Calculated properties

crystal; symmetry; case; theory; calculated VBM–CBM gap [eV]; measured
SrPbHfTiO6; Pmmm; -; PBE0; 4.3; -
ordered Ga0.75Al0.25P; Amm2, no. 38; -; PBE0@PBE; 2.9; -
Y4BiSbS3; P-6m2; -; PBEsol; 0.0; -
ZrSiO4; I41/amd, no. 141; (110) face, 7.0 Å thin film; HSE06@PBE; 6.2; bulk ZrSiO4 (body-centred tetragonal, I41/amd): band gap = 6.5 eV (approximate)
ordered InTe0.25Se0.625S0.125; Pm, no. 6; nanosheet, 1 layer thick; PBE0@PBE; 2.9; -
alpha-cristobalite SiO2; P41212, no. 92; (001) face, 7.1 Å thin film; HSE06@PBE; 5.3; bulk SiO2 (phase not stated): band gap = 8.8 eV
rock-salt CaTe; -; (110) face, 6.7 Å thin film; HSE06; 1.7; bulk CaTe (Fm-3m): optical gap = 4.1 eV
Pt4SeS7; P3m1; sheet, 2 layers; HSE06; 1.7; -
ordered BiSbS1.5Te1.5; Cm, no. 8; -; PBE+D3; 0.4; -
rhombohedral Sb; -; (10-11) face, 10.8 Å thin film; optB86b-vdW; 0.0; bulk Sb (amorphous): band gap = 0.1 eV
MoSi2-type Ti2Pd; I4/mmm; -; LDA; 0.0; -
Si2N2O; Cmc21; (010) surface, 11.0 Å film; HSE06@PBE; 4.6; -
Si2CN4; Aea2, no. 41; (100) face, 5.5 Å thin film; LDA; 3.4; -
IrPtGeSi; Pmn21, no. 31; (100) face, 3.6 Å thin film; PBEsol; 0.0; -
Ga5NP3As; Imm2, no. 44; -; r²SCAN0; 2.1; -
ordered TiPtGe0.5Si0.5; R3m, no. 160; -; HSE03; 1.5; -
intermetallic K3Pb; Pm-3m, no. 221; -; PBEsol; 0.0; -
Cd2SSe; R3m; (11-20) surface, 6.3 Å film; PBEsol; 1.6; -
aluminum hydride AlH3; R-3c, no. 167; (11-20) face, 9.0 Å thin film; PBEsol+D3(BJ); 1.8; bulk AlH3 (R-3c): optical gap = 3.72 eV (powder, UV-vis diffuse reflectance absorption edge)
ZrSSe; P3m1, no. 156; nanosheet, 4-layer stack; PBE+D3(BJ); 0.4; bulk ZrSSe (alloy, P-3m1): band gap = 1.32 eV (optical absorption)
ordered Cd0.25Hg0.25Zn0.5S; P3m1, no. 156; (11-20) face, 6.0 Å thin film; HSE06@PBE; 2.9; -
tetragonal rutile SnO2; -; (001) face, 8.0 Å thin film; HSE06@PBE; 2.2; bulk SnO2 (rutile, P42/mnm): band gap = 3.8 eV (powder, UV-vis-NIR diffuse reflectance)
ordered Sn0.25Si0.5Ge0.25O2; Pmmm, no. 47; -; HSE06; 4.3; -
titanium niobium oxide TiNbO4; Cmmm, no. 65; (100) face, 13.4 Å thin film; PBE; 0.0; -
tetragonal LaOBiS2; -; nanosheet, 1 layer thick; LDA; 0.8; bulk LaOBiS2 (tetragonal layered, CeOBiS2 type, P4/nmm): band gap = 1.0 eV (powder, diffuse reflectance)
indium aluminum phosphide InAl2P3; P3m1, no. 156; (11-20) face, 6.0 Å thin film; PBE0@PBE; 2.0; -
gallium chloride GaCl2; Pnna, no. 52; -; r2SCAN; 4.2; -
ordered GeSe1.5S0.5; P1, no. 1; -; HSE06@PBE; 2.6; -
yttrium indium nitride YIn3N4; Cmmm, no. 65; -; revTPSS; 0.0; -
potassium sodium telluride KNaTe; Pnma, no. 62; (001) face, 9.4 Å thin film; PBE; 1.8; -
Sb2SeTe2; R3m, no. 160; nanosheet, 3-layer stack; HSE06@PBE; 0.3; bulk Sb2SeTe2 (R-3m): band gap = 0.34 eV (296 K, optical transmission)
PtPBr; P3m1; -; rSCAN; 0.2; -